When CaAu5Ga2 (space group Immm) is calculated with DFT (r2SCAN), the abs. cross section per particle volume (small sphere in water, 400–700 nm) is 24 μm²/μm³ and the abs. cross section per particle volume (small sphere in water, 700–1350 nm) is 3.4 μm²/μm³.
When Sr2Mn3Bi2O2 (space group I4/mmm) is calculated with DFT (r2SCAN), the Drude plasma frequency is 1.01 eV, the √⟨v_F²⟩ is 2.00 ×10⁵ m/s, the ρλ is 126 ×10⁻¹⁶ Ω m², the lowest Drude plasma frequency is 0.18 eV, the ωp,max is 1.24 eV and the resistivity scaling figure of merit ρλ for the best axis is 86.1 ×10⁻¹⁶ Ω m².
As measured, IrGe4 (P3121) has a Debye temperature of 357.8 K (calorimetric, low-temperature specific heat). We ran DFT (r2SCAN) on IrGe4 (space group P3121) (remark: metallic, and in good metals electrons carry most of the heat) and found that its ratio of bulk to shear moduli (K/G) is 1.77, its longitudinal wave velocity is 4.85 km s⁻¹, its vt is 2.75 km s⁻¹, its vm is 3.06 km s⁻¹, its Debye temp. is 351 K and its κL,min is 0.85 W/mK.
When TaNbS (space group P4/nmm) is calculated with DFT (r2SCAN), the Fermi-level DOS projected onto Ta 5d orbitals (per eV per Ta atom) is 0.69, the Fermi-level DOS projected onto Nb 4d orbitals (per eV per Nb atom) is 0.94 and the Fermi-level DOS projected onto S 3p orbitals (per eV per S atom) is 0.15.
We ran r2SCAN+rVV10 on C26H10F2N4S2 (space group P-1) and found that its elastic modulus c11 is 23.5 GPa, its elastic modulus c12 is 7.1 GPa, its elastic modulus c13 is 5.2 GPa, its elastic modulus c22 is 24.8 GPa, its elastic modulus c23 is 12.4 GPa and its elastic modulus c33 is 37.4 GPa.
When WFe4Ni15 (space group P4/mmm) is calculated with DFT (r2SCAN), the formation enthalpy is -0.1 eV/atom.
When K4BiF (space group Cmcm) is calculated with r2SCAN+rVV10, the computed min. direct gap (incl. SOC) is 0.38 eV.
We ran DFT (r2SCAN) on Mo3Mn8Ir (space group P3m1) and found that its logarithmic volume derivative of the magnetic moment is 2.31 and its bulk modulus B is 126 GPa.
We ran DFT (r2SCAN) on YRh6Ge3Si (space group P-6m2) and found that its shear modulus is 89.7 GPa, its tensile modulus is 235 GPa, its Poisson's coefficient ν is 0.31, its mass density is 9.53 g cm⁻³, its bulk modulus B is 204 GPa and its universal elastic anisotropy (AU) is 0.15.
When C5H4N2O5Sr (space group P21/c) is calculated with r2SCAN+rVV10, the me*[010] is 2.2 m_0, the me* at 2° from c is 7.9 m_0 and the electron effective mass at 2° from the normal to the bc plane is 12 m_0.
We ran r2SCAN+rVV10 on C10H9CuN3O6PV (space group P-1) and found that its phosphorus 3p occupation number per atom is 1.1, its occupied P 3p band centre relative to the VBM is -6.14 eV, its oxygen 2p occupation number per atom is 4.9, its occupied O 2p band centre relative to the VBM is -3.67 eV, its nitrogen 2p occupation number per atom is 3.5 and its occupied N 2p band centre relative to the VBM is -5.44 eV.
When LiCa2SiN3 (space group P21/c) is calculated with DFT (r2SCAN), the formation enthalpy is -1.2 eV/atom.
When Ba2(CO3)F2 (space group Pbcn) is calculated with r2SCAN+SOC, the magnitude of the valence-band spin splitting is 0.00 meV, the valence-band spin-splitting strength αv is 0.00 eV Å, the conduction-band spin splitting is 0.00 meV and the spin-splitting coefficient α for conduction electrons is 0.00 eV Å.
When Lu4Zr3O12 (space group P1) is calculated with DFT (r2SCAN), the E(VB) − E(VB−1) is 0.03 eV.
When Cs2TlIn3I6 (space group C2/m) is calculated with r2SCAN+rVV10, the computed direct band gap is 2.30 eV and the computed band gap with SOC is 2.09 eV.
We ran DFT (r2SCAN) on Au4ZnGa (space group Cmc21) and found that its atomic volume is 17 Å3/atom.